{"compound": "monoclinic GaInO3", "method": "SevenNet-l3i5 (machine-learned potential)", "atomic volume [Å^3/atom]": 12.9, "expt.": "GaInO3 (P63/mmc): volume 11.42 Å³/atom (diffraction)"}